Computed values

GaZnPdRh, thin film exposing the (110) face, about 8 Å thick by SCAN+rVV10 → E_vac − E_F 5.00 eV
Ti3CrCN3 (R3m) by WC → near-Fermi-level density of states (DOS, window half-width ≈ 0.4 eV) 0.349 states/eV per atom, near-E_F spin polarization -3.51 %, largest local spin magnetic moment μ_spin 2.144 μ_B
YbCuSb (P63/mmc), Ag substituting for Cu, 1 in 8 by DFT (LDA) (remark: doubtful: it includes the strain energy of another functional's geometry) → substitution energy 0.12 eV
Ti3Ir2Pt (P4/mmm), (110) surface, 8.1 Å film by DFT-PBEsol → E_vac − E_F 4.39 eV
Ni5Pd (P-3m1), (10-10) face, 6.6 Å film by DFT-PBEsol → surface energy γ 2.33 J m-2
PbHgEu (P63mc), (10-10) face, 4.3 Å film by PBEsol+SOC → calculated bandgap energy 0.00 eV
Cu3Ba2Se2O2 (I4/mmm), (100) face, 8.0 Å film by DFT-HSE06 (remark: doubtful) → near-Fermi-level density of states (DOS, window half-width ≈ 0.2 eV) 0.142 states/eV per atom
NiPt5GeSi2 (Cm), neutral Pt vacancy defect (11-fold site), 27-atom cell by DFT-HSE06 → near-Fermi-level density of states (DOS, window half-width ≈ 0.4 eV) 0.169 states/eV per atom
TiBa2Se4 (I4/mmm), (100) face, 4.9 Å film by DFT-HSE06 → calculated bandgap energy 1.73 eV
V3Mn2Fe (P4/mmm) by DFT-r2SCAN (remark: doubtful) → near-Fermi-level density of states (DOS, window half-width ≈ 0.4 eV) 0.511 states/eV per atom, near-E_F spin polarization 19.08 %, largest local spin magnetic moment μ_spin 2.899 μ_B
Nb3Sc6LiNa2N12 (Fmm2) by r²SCAN+D3(BJ) (remark: doubtful) → electron band mass 0.54 m₀
BaWO4 (C2/c), Pt substituting for W, 1 in 4 by RS-DDH → calculated maximum bandgap in the neighbourhood of the Fermi energy 3.683 eV, calculated E_gap (HOMO-LUMO) 3.683 eV
PbAuNaTe2 (P-1), Sr-for-Pb substitution, 1 in 6 by DFT-HSE06 (remark: doubtful: it includes the strain energy of another functional's geometry) → substitution energy -2.91 eV
L1₂-ordered AgPt3, Nb-for-Pt substitution, 1 in 24 by MS-B86bl → near-Fermi-level density of states (DOS, window half-width ≈ 0.4 eV) 0.763 states/eV per atom
Sb4As2S3 (C2/m) by SevenNet-l3i5 (machine-learned potential) (remark: doubtful: it relaxed to a cell whose proportions differ from the given one's by over 8%) → polycrystalline shear modulus in the Voigt-Reuss-Hill approximation 9.21 GPa, E_Hill 24.02 GPa, highest phonon frequency at q = 0 for the cell used in the calculation 233.6 1/cm, Poisson's ratio (Hill) 0.304, longitudinal wave speed c_L in a polycrystal 2.616 km/s, transverse acoustic velocity v_T in polycrystalline form 1.388 km/s
Sr2Ir3AgGa4 (C222), Al substituting for Ga (site 3 of 3), 1 in 12 by DFT-r2SCAN → near-Fermi-level density of states (DOS, window half-width ≈ 0.4 eV) 0.442 states/eV per atom
SrAg2Al2 (P4/nmm), (110) surface, 4.4 Å film by HSE12s (remark: doubtful: it includes the strain energy of another functional's geometry) → surface energy γ 0.84 J m-2
CoMoNbTi (F-43m), neutral Co vacancy defect, 32-atom cell by DFT-r2SCAN (remark: doubtful) → near-Fermi-level density of states (DOS, window half-width ≈ 0.4 eV) 0.597 states/eV per atom, near-E_F spin polarization 8.71 %, net spin magnetic moment per cell 4.258 μ_B, largest local spin magnetic moment μ_spin 1.232 μ_B
La6AlCrO2 (Fm-3m) by MS0 → near-Fermi-level density of states (DOS, window half-width ≈ 0.4 eV) 0.832 states/eV per atom, near-E_F spin polarization -0.08 %, largest local spin magnetic moment μ_spin 3.993 μ_B
CdPb4STe4 (R-3m) by DFT-r2SCAN → formation enthalpy -0.51 eV/atom
InHgAsSe (R3m), Ti-for-In substitution, 1 in 7 by DFT-HSE06 → calculated E_gap (HOMO-LUMO) 0.312 eV, net spin magnetic moment per cell 1 μ_B, largest local spin magnetic moment μ_spin 0.879 μ_B
BeLiN (P21/c), (001) face, 9.4 Å film by DFT-HSE06 → E_vac − E_CBM 3.06 eV
Ni7PdPt8 (C2/m), far pair by DFT-HSE06 (remark: doubtful: the run may have ended in a false, metastable or unconverged electronic or spin state) → near-Fermi-level density of states (DOS, window half-width ≈ 0.4 eV) 0.326 states/eV per atom, near-E_F spin polarization -21.97 %, net spin magnetic moment per cell 23.28 μ_B, largest local spin magnetic moment μ_spin 1.417 μ_B
InSbSe3 (Cmc21), two-dimensional (2D) nanosheet, 2 layers by GW (G0W0@PBEsol) → calculated E_g (direct) 1.460 eV [experimental value: bulk InSbSe3 (Pnma): band gap = 0.92 eV (optical measurement)]
ordered ZnSnP0.5Sb1.5 (C2) by vdW-DF3-opt1 (remark: doubtful: it includes the strain energy of another functional's geometry) → formation enthalpy -0.05 eV/atom
fergusonite-type VYO4, W-for-Y substitution, 1 in 4 by DFT-r2SCAN → net spin magnetic moment per cell 3.001 μ_B
CoTeO3 (Pnma) by r²SCAN+rVV10 (remark: not the ground state; doubtful: it includes the strain energy of another functional's geometry) → formation enthalpy -1.14 eV/atom
ordered CaPtSi0.5Ge0.5 (P21) by DFT-HSE06 → mean atomic volume 22.0 Å3/atom
AlLa3Mg (Cmcm), (001) face, 5.4 Å film by r²SCAN+D3(BJ)+SOC → surface energy γ 0.92 J m-2
GaAg8Ca3 (Cm), neutral Ag vacancy defect (site 2 of 4), 36-atom cell by DFT-PBEsol → near-Fermi-level density of states (DOS, window half-width ≈ 0.4 eV) 0.420 states/eV per atom
SnInZn (F-43m), (110) face, 13.9 Å film by r²SCAN+rVV10 → surface energy γ 0.62 J m-2
Cs3ClBr2 (P-3m1), (10-10) face, 8.7 Å film by DFT-r2SCAN → E_vac − E_CBM 1.28 eV